Task: estimate the r²SCAN result for Cr₂Rh₅Ir [Amm2].
Answer: cell volume per atom 13.5 Å³ per atom

Task: estimate the r²SCAN result for Tb₈Rh₅C₁₂ [C2/m].
Answer: cell volume per atom 14.7 Å³ per atom

Task: estimate the r²SCAN result for FeAu5 [C2/m].
Answer: cell volume per atom 16.9 Å³ per atom

Q: What does r²SCAN give for Ho₃NiGe₂ [Pnma]?
A: The cell volume per atom is 21.7 Å³ per atom.

Q: What does r²SCAN give for CsY(SeO₃)₂ [Pa3̄]?
A: The cell volume per atom is 17.4 Å³ per atom.
Experimentally, it has a volume of 17.10 Å³/atom (298 K, diffraction).

Q: What does r2SCAN+rVV10 give for Cu3ScTe4 [P-43m]?
A: The cell volume per atom is 25.3 Å³ per atom.

Task: estimate the r²SCAN result for PrCu₂Si₂ [I4/mmm].
Answer: cell volume per atom 16.6 Å³ per atom

Q: What does r²SCAN give for Ba₃PbSn₂O₉ [P3̄m1]?
A: The cell volume per atom is 14.6 Å³ per atom.

Task: estimate the r²SCAN result for Ba₂Mg₁₂Ga₇ [P3̄].
Answer: cell volume per atom 23.3 Å³ per atom

Task: estimate the r²SCAN result for Sr2IrC [I-42d].
Answer: cell volume per atom 28.3 Å³ per atom

Task: estimate the r²SCAN result for Na₂CuSnCl₆ [R3].
Answer: cell volume per atom 23.9 Å³ per atom

Q: What does r2SCAN+U give for AgMn(PO₄)₂ [P1̄]?
A: The cell volume per atom is 12.6 Å³ per atom.